When FeB-type titanium monosilicide (Pnma) is calculated with PET-MAD-S 1.6 (machine-learned potential), the mean atomic volume is 14.8 Å³/atom. When Bi₂Te (Cmce) (at 6 GPa) is calculated with PET-OMat-S (machine-learned potential), the mean atomic volume is 30.2 Å³/atom. When AgPb (Pm-3m) is calculated with vdW-DF-C09, the mean atomic volume is 23.1 Å³/atom. We ran MACE-MPA-0 (machine-learned potential) on W₄CoAl₇ (Imm2) and found that its mean atomic volume is 14.6 Å³/atom. When Ba₈NBi₄F (C2/m) (+0.5% uniaxial strain along [001]) is calculated with AM05, the mean atomic volume is 37.9 Å³/atom. When gold is calculated with LDA, the mean atomic volume is 16.5 Å³/atom. As measured, it has a volume of 16.96 Å³/atom (diffraction). We ran SevenNet-0 (machine-learned potential) on NbRu (P4/mmm) (at 3 GPa) and found that its mean atomic volume is 16.0 Å³/atom. As measured, NbRu (P4/mmm) at ambient pressure has a volume of 15.88 Å³/atom (diffraction). When rutile GeO2 (P42/mnm) (started as rutile) is calculated with MACE-MPA-0 (machine-learned potential), the mean atomic volume is 9.7 Å³/atom. Experimentally, it has a volume of 9.26 Å³/atom (diffraction).